First-principles data

compound; symmetry; system; observed; method; remark; V/N [A^3/atom]
orthorhombic ordered ZnS₀.₇₅Se₀.₂₅; Cmmm, no. 65; -; -; DFT-PBEsol; -; 16.5
Pb4SSe2Te; Cm; +1.5% biaxial strain in the (100) plane; -; MACE-MPA-0 (machine-learned potential); -; 31.2
cubic Mn₃AlC (manganese aluminum carbide); Pm-3m, no. 221; spin-restricted; -; DFT-PBE; -; 10.8
orthorhombic intermetallic Ta₂TiAl₉; Fmmm, no. 69; -; -; DFT-PBEsol; -; 15.8
rhombohedral Ga₆AlSb₃As₄; R3m, no. 160; -; -; PET-OMat-S (machine-learned potential); -; 26.4
orthorhombic intermetallic WTaAg₂; Imm2, no. 44; P = 3 GPa; -; DFT-PBEsol; -; 16.7
tetragonal LiInSe₂ (lithium indium selenide); I4/mcm, no. 140; -; -; DFT (LDA); -; 22.0
SnSi3O8; C2; -; -; DFT-PBE; -; 14.6
monoclinic CdCuW₂O₈ (cadmium copper tungsten oxide); P2, no. 3; -; -; DFT-PBE; -; 12.3
Cu2InGaO4; P2/m; -; -; DFT-PBE; -; 12.9
cubic RuGe (ruthenium germanide); Pm-3m, no. 221; -; -; DFT-PBE; -; 14.0
benitoite-type BaTiSi₃O₉; -; -1% equibiaxial strain in (10-10); unstrained BaTiSi3O9 (P-6c2): volume 13.31 Å³/atom (diffraction); DFT-r2SCAN; -; 13.3
CuSnO2; P4/nmm; -; -; rev-vdW-DF2; -; 14.7
WSiC2; Pm; -; -; SevenNet-l3i5 (machine-learned potential); -; 11.7
monoclinic B₂NP; Cm, no. 8; -; -; GFN1-xTB (tight binding); -; 9.8
cubic LiInIr₄O₈ (lithium indium iridium oxide); F-43m, no. 216; -; -; MACE-MPA-0 (machine-learned potential); -; 12.3
rock-salt InN; Fm-3m, no. 225; -; InN (P63mc): volume 15.39 Å³/atom (diffraction); GFN1-xTB (tight binding); -; 14.4
tetragonal intermetallic MnCoNi₆; P4/mmm, no. 123; +4.5% equibiaxial strain in (001); -; DFT-PBE; -; 11.6
L10 TiAl; -; +2.4% equibiaxial strain in (100); -; DFT-PBE; -; 16.8
zinc-blende SiGe; F-43m; +2% uniaxial strain along [111]; -; optB86b-vdW; -; 21.9
tetragonal ordered Si₀.₇₅Ge₀.₂₅; P-4m2, no. 115; -; -; DFT-r2SCAN; -; 20.7
hexagonal CaCuP (calcium copper phosphide); P6₃/mmc, no. 194; -0.5% equibiaxial strain in (0001); -; SevenNet-0 (machine-learned potential); -; 18.5
rhombohedral graphite (C); R-3m, no. 166; input structure in space group C2/m; volume 8.74 Å³/atom (diffraction); DFT (LDA); -; 8.3
Ni3Pd; Cmmm; at 8 GPa; -; DFT-PBE; -; 11.9
Ga2S2Te; I41md; -3.6% biaxial strain in the (001) plane; -; DFT-PBEsol; -; 24.1
trigonal Zr₂NbN₃ (zirconium niobium nitride); P-3m1, no. 164; -2% equibiaxial strain in (0001); -; DFT-PBEsol; -; 11.1
hexagonal Mo₃ReS₈ (molybdenum rhenium sulfide); P-6m2, no. 187; -3.6% equibiaxial strain in (0001); -; GFN1-xTB (tight binding); doubtful: it relaxed to a cell whose proportions differ from the given one's by over 8%; 16.7
monoclinic intermetallic Co₂PtNi; C2/m, no. 12; +3.6% equibiaxial strain in (001); -; DFT-PBEsol; -; 12.1
tetragonal LiBiPb₂O₆ (lithium bismuth lead oxide); P4/mmm, no. 123; -; -; DFT-r2SCAN; -; 14.7
MgZn3O4; Pmc21; Pmc21 order with 42% unlike pairs; -; SevenNet-0 (machine-learned potential); -; 12.4
tetragonal LiBaMn₂F₁₁ (lithium barium manganese fluoride); I4/mcm, no. 140; -; -; PBE+U; -; 14.8
Zr5CuPb3; P63/mcm; -1% biaxial strain in the (10-10) plane; -; DFT-PBE; -; 21.8